First-principles data

Task: estimate the DFT-r2SCAN result for Al1 Ga1 P1 Sb1 [Pm].
Answer: volume 24.6 Å3/atom

Task: estimate the PET-MAD-S 1.6 (machine-learned potential) result for Pd1 Pt1 Te4 [P2$_{1}$/c].
Answer: volume 25.0 Å3/atom

Task: estimate the DFT-PBE result for B1 O2 S1 Sc1 [Cc].
Answer: volume 12.7 Å3/atom

Q: What does PET-OMAD-S (machine-learned potential) give for Al1 Ga2 N6 Sc2 Y1 [Pmm2]?
A: The volume is 10.8 Å3/atom.

Q: What does GFN1-xTB (tight binding) give for GaInN2 [R-3m]?
A: The volume is 12.6 Å3/atom.

Q: What does DFT-PBE give for As3 Ga2 In3 N2 [Cm]?
A: The volume is 21.0 Å3/atom.

Task: estimate the DFT-PBEsol result for calcite CaCO$_{3}$.
Answer: volume 12.2 Å3/atom
In experiments on it, the volume is 12.25 Å³/atom (295 K, diffraction).

Q: What does PET-MAD-S 1.6 (machine-learned potential) give for H6 Mg1 Rb2 Zn1 [Fm$\bar{3}$m]?
A: The volume is 12.9 Å3/atom.

Task: estimate the DFT-PBE result for Ag3 Cl2 F1 [I4/mmm].
Answer: volume 20.2 Å3/atom

Task: estimate the PET-OMat-S (machine-learned potential) result for Ba1 Si4 Sr1 [I$\bar{4}$m2].
Answer: volume 24.4 Å3/atom

Q: What does DFT-PBEsol give for La4 O12 Si1 Zr2 [R$\bar{3}$]?
A: The volume is 12.5 Å3/atom.

Task: estimate the GFN1-xTB (tight binding) result for Al3GaP4 [P-43m].
Answer: volume 21.7 Å3/atom

Task: estimate the DFT-PBE result for ferroelectric LiNbO$_{3}$.
Answer: volume 10.9 Å3/atom
As measured, it has a volume of 10.62 Å³/atom (293 K, diffraction).

Task: estimate the MACE-MPA-0 (machine-learned potential) result for Br2 Cl3 I1 Pb2 Rb2 [Pmm2].
Answer: volume 41.9 Å3/atom

Q: What does PET-OMAD-S+D3(BJ) (machine-learned potential) give for Ga2 In2 S1 Se3 [Cm]?
A: The volume is 24.3 Å3/atom.

Q: What does DFT-PBEsol give for hexagonal Na3P [P63/mmc]?
A: The volume is 23.1 Å3/atom.
Experiment gives it a volume of 23.32 Å³/atom (165 K, diffraction).

Task: estimate the SevenNet-l3i5 (machine-learned potential) result for GaAlSb2 [R3m].
Answer: volume 30.0 Å3/atom

Task: estimate the DFT-PBEsol result for beta-Ag$_{2}$Te [P2$_{1}$/c].
Answer: volume 21.8 Å3/atom
When Ag2Te (P21/c) is measured, the volume is 22.58 Å³/atom (295 K, diffraction).

Task: estimate the PET-OMat-S (machine-learned potential) result for GeSiN2O [Cm].
Answer: volume 13.2 Å3/atom

Task: estimate the Buckingham (force field) result for brookite TiO$_{2}$ [Pbca].
Answer: volume 10.6 Å3/atom
Measurements on it find a volume of 10.72 Å³/atom (diffraction).

Task: estimate the PET-OMat-S (machine-learned potential) result for Nb1 Ta5 [P2/m].
Answer: volume 18.3 Å3/atom

Q: What does MACE-MPA-0 (machine-learned potential) give for Na2 O3 Te1 [P$\bar{3}$]?
A: The volume is 15.7 Å3/atom.
As measured, Na2 O3 Te1 (P21/c) has a volume of 14.67 Å³/atom (diffraction).

Task: estimate the DFT (LDA) result for FeB-type TiSi [Pnma].
Answer: volume 14.1 Å3/atom

Q: What does DFT-PBE give for D022 TaAl$_{3}$?
A: The volume is 16.0 Å3/atom.
As measured, it has a volume of 15.75 Å³/atom (293 K, diffraction).